{"compound": "IrCr3", "space_group": "Pm-3n", "method": "OFR2", "cell volume per atom [Å^3/atom]": 12.5, "experimental value": "volume 12.85 Å³/atom (diffraction)"}
{"compound": "potassium dimolybdate", "space_group": "P-1", "method": "B3LYP", "E_form [eV per atom]": -2.26}
{"compound": "manganese aluminum oxide spinel", "method": "PBE+D3", "remark": "D3 may have made this false", "isotropic shear modulus [GPa]": 74.6, "isotropic modulus of elasticity E [GPa]": 197, "aggregate Poisson's ratio": 0.324, "stiffness matrix element C11 [GPa]": 262, "stiffness matrix element C12 [GPa]": 150, "stiffness matrix element C13 [GPa]": 150, "experimental value": "shear modulus 88.7 GPa (single crystal, Brillouin scattering), C11 271.3 GPa (single crystal, Brillouin scattering), C12 164.8 GPa (single crystal, Brillouin scattering)"}
{"compound": "NaOsO3", "space_group": "Pnma", "method": "PBEsol", "E_form [eV per atom]": -1.32}
{"compound": "cubic perovskite BZO", "system": "structure relaxed at the r²SCAN level", "method": "HSE06", "theoretical E_gap [eV]": 4.68, "experimental value": "band gap 5.3 eV (cubic perovskite)"}
{"compound": "C15 Fe2Zr", "method": "rVV10", "lattice parameter a [Å]": 7.057, "experimental value": "a = 7.05 Å (C15)"}
{"compound": "cubic ETO", "method": "RPBE", "isotropic shear modulus [GPa]": 94.0, "isotropic modulus of elasticity E [GPa]": 236, "aggregate Poisson's ratio": 0.257, "stiffness matrix element C11 [GPa]": 295, "stiffness matrix element C12 [GPa]": 95.4, "stiffness matrix element C13 [GPa]": 95.4, "experimental value": "Young's modulus 280 GPa (from the resonant ultrasound elastic moduli of Li et al.), C11 307.2 GPa (cubic perovskite, single crystal, 288 K, resonant ultrasound spectroscopy), C12 107.1 GPa (at 288 K, by resonant ultrasound spectroscopy, on a single crystal)"}
{"compound": "zincblende cuprous fluoride", "method": "rev-vdW-DF2", "magnetization M [Bohr magnetons per atom]": 0.00}
{"compound": "Sc2Cu2Sr3O5S2", "space_group": "I4/mmm", "system": "structure relaxed at the r²SCAN level", "method": "r2SCAN with independent particles and HSE06's gap, where absorption reaches 1 per μm", "theoretical optical energy gap [eV]": 3.15, "experimental value": "band gap 3.3 eV (polycrystal, 295 K, diffuse reflectance)"}
{"compound": "palladium hydride", "space_group": "Fm-3m", "method": "r2SCAN0", "isotropic shear modulus [GPa]": 42.6, "isotropic modulus of elasticity E [GPa]": 119, "aggregate Poisson's ratio": 0.398, "stiffness matrix element C11 [GPa]": 222, "stiffness matrix element C12 [GPa]": 182, "stiffness matrix element C13 [GPa]": 182}
{"compound": "Ti4CdCu3O12", "space_group": "Im-3", "method": "r2SCAN+rVV10", "E_form [eV per atom]": -2.39}
{"compound": "InF3", "space_group": "R-3c", "system": "on the r2SCAN structure", "method": "G₀W₀@r2SCAN", "theoretical E_gap [eV]": 8.56, "experimental value": "band gap 8.2 eV"}
{"compound": "alpha-molybdenum disilicide", "space_group": "I4/mmm", "method": "HSEsol", "lattice parameter a [Å]": 3.175, "unit-cell edge length c [Å]": 7.768, "experimental value": "a = 3.206, c = 7.848 Å (tetragonal)"}
{"compound": "CuAg3S2", "space_group": "I4_1/amd", "system": "structure relaxed at the r²SCAN level", "method": "G₀W₀@r2SCAN", "theoretical minimum direct energy gap [eV]": 0.96, "experimental value": "band gap 1.05 eV (jalpaite, 298 K, direct)"}
{"compound": "strontium copper oxychloride", "space_group": "I4/mmm", "method": "HSEsol", "theoretical minimum direct energy gap [eV]": 3.48}
{"compound": "Ce15B8N25", "space_group": "R-3c", "method": "HSE06+D3", "theoretical minimum direct energy gap [eV]": 0.52}
{"compound": "SiP2O7", "space_group": "Pa-3", "method": "r2SCAN+rVV10", "remark": "without LO-TO splitting", "top zone-centre optical mode [1/cm]": 1364, "experimental value": "highest zone-centre phonon 1234 cm⁻¹ (cubic, polycrystal, Ag mode, Raman spectroscopy)"}
{"compound": "Bi2Mo2O9", "space_group": "P21/c", "method": "B3LYP", "E_form [eV per atom]": -1.83}
{"compound": "bismuth thiophosphate", "space_group": "Ibca", "method": "revPBE+D3", "cell volume per atom [Å^3/atom]": 22.4, "experimental value": "volume 24.13 Å³/atom (diffraction)"}
{"compound": "Pt2Er", "space_group": "Fd-3m", "method": "LAK", "cell volume per atom [Å^3/atom]": 18.9, "experimental value": "volume 18.11 Å³/atom (diffraction)"}
{"compound": "cubic Laves phase Ir2Ho", "method": "PBEsol", "lattice parameter a [Å]": 7.467, "experimental value": "a = 7.49 Å (diffraction)"}
{"compound": "hexagonal close-packed zirconium", "method": "optB86b-vdW", "longitudinal sound speed cl [km s⁻¹]": 4.63, "transverse sound velocity [km s⁻¹]": 2.23, "TD [K]": 262, "experimental value": "longitudinal speed of sound 4650 m/s (hexagonal, 298 K), transverse speed of sound 2250 m/s (hexagonal, 298 K), Debye temperature 290 K (compiled low-temperature limit)"}
{"compound": "C14 Laves phase NbFe2", "space_group": "P63/mmc", "method": "vdW-DF-cx", "lattice parameter a [Å]": 4.713, "unit-cell edge length c [Å]": 7.766, "experimental value": "a = 4.82, c = 7.87 Å (MgZn2 type, inclusions in sintered Nd-Fe-B magnet)"}
{"compound": "half-Heusler SnPtTi", "method": "PBE+D3", "lattice parameter a [Å]": 6.162, "experimental value": "a = 6.16 Å (diffraction)"}
{"compound": "LuCo3B2", "space_group": "P6/mmm", "method": "vdW-DF-cx", "cell volume per atom [Å^3/atom]": 10.4, "experimental value": "volume 10.77 Å³/atom (diffraction)"}
{"compound": "rocksalt lithium chloride", "space_group": "Fm-3m", "method": "LAK", "E_form [eV per atom]": -2.15, "experimental value": "formation enthalpy -408.6 kJ/mol, or -2.117 eV/atom (298 K)"}
{"compound": "OsGe2", "space_group": "C2/m", "method": "r2SCAN+D4", "E_form [eV per atom]": -0.08}
{"compound": "rock-salt SrO", "space_group": "Fm-3m", "method": "LDA", "remark": "of the electrons alone, at long wavelengths", "index of refraction (n)": 1.97, "optical anisotropy Δn": 0.000, "experimental value": "refractive index 1.871 (at 589 nm)"}
{"compound": "KV2O13I3", "space_group": "Ima2", "method": "HSE06+D3", "theoretical E_gap [eV]": 2.74}
{"compound": "L12 LuPt3", "space_group": "Pm-3m", "method": "PBE0", "lattice parameter a [Å]": 4.049, "experimental value": "a = 4.027 Å (diffraction)"}
{"compound": "cervantite (diantimony tetroxide)", "method": "HSE06", "lattice parameter a [Å]": 5.458, "lattice parameter b [Å]": 4.839, "unit-cell edge length c [Å]": 11.831, "experimental value": "a = 5.456, b = 4.814, c = 11.787 Å (diffraction, on the paper's own axes)"}
{"compound": "scheelite yttrium lithium fluoride", "method": "PBE+D3", "lattice parameter a [Å]": 5.183, "unit-cell edge length c [Å]": 10.768, "experimental value": "a = 5.155 Å (scheelite, single crystal)"}